optB88-vdW predicts that BaAg2As2 (space group I4/mmm) has an average volume per atom of 23.9 A^3/atom. As measured, it has a volume of 23.02 Å³/atom (295 K, diffraction).